1. Cu<sub>2</sub>Pt (space group P2<sub>1</sub>/m): r2SCAN calculated bandgap energy 0.00 eV
2. Ga2AlN3 (space group Imm2), (010) surface, 19.1 Å film: HSE06@PBE calculated bandgap energy 3.29 eV; vs measured: Ga2AlN3 (alloy, P63mc): band gap 4.09 eV (film, photoluminescence peak)
3. ordered HfZr<sub>1.5</sub>Ti<sub>0.5</sub>CN<sub>2</sub> (space group Amm2): revTPSS calculated bandgap energy 0.00 eV
4. ordered In<sub>0.5</sub>Ga<sub>0.5</sub>N (space group P3m1): HSEsol calculated bandgap energy 1.37 eV; vs measured: In0.5Ga0.5N (alloy, wurtzite, P63mc): band gap 1.75 eV (film, 295 K, optical absorption)
5. MgSb2O6 (space group P42/mnm), (100) surface, 7.1 Å film: PBE0@PBE calculated bandgap energy 4.26 eV; vs measured: bulk MgSb2O6 (P42/mnm): band gap 4.05 eV (powder, UV-vis diffuse reflectance)
6. In2PSb (space group P3m1), (11-20) surface, 4.4 Å film: PBE+D3 calculated bandgap energy 1.66 eV
7. ScAu3 (space group P63/mmc), (0001) surface, 4.8 Å film: LDA calculated bandgap energy 0.00 eV
8. GeN<sub>2</sub>OSi (space group P2<sub>1</sub>): HSE06 calculated bandgap energy 5.44 eV
9. Ir<sub>3</sub>Zr, (111) slab, approximately 9 Å thick, with Ru on the outermost Ir sites: PBEsol calculated bandgap energy 0.00 eV
10. (111) antifluorite K<sub>2</sub>S surface, film 8.5 angstroms in thickness: TPSS calculated bandgap energy 2.25 eV
11. (100) TlSe-type InS<sub>2</sub>Tl surface, film 3.9 angstroms in thickness: HSE06@PBE calculated bandgap energy 2.13 eV; vs measured: bulk InS2Tl (C2/c): band gap 2.2 eV (indirect)
12. ordered In<sub>0.5</sub>Ga<sub>0.3</sub>Al<sub>0.2</sub>Sb (space group Pm): r2SCAN calculated bandgap energy 0.25 eV
13. AlV (space group P4/mmm): PBE calculated bandgap energy 0.00 eV
14. Ge3SSeTe (space group P3m1): r2SCAN (remark: doubtful: the gap is so narrow that the bands may be crossed or inverted) calculated bandgap energy 0.10 eV
15. Mo<sub>3</sub>S<sub>4</sub>Se<sub>2</sub> (space group Cm), two-dimensional crystal, thickness of 2 layers: HSE06@PBE calculated bandgap energy 1.58 eV
16. Br<sub>4</sub>Cd<sub>3</sub>Cl<sub>2</sub> (space group P-1), two-dimensional crystal, thickness of 2 layers: r2SCAN+D3(BJ) calculated bandgap energy 3.86 eV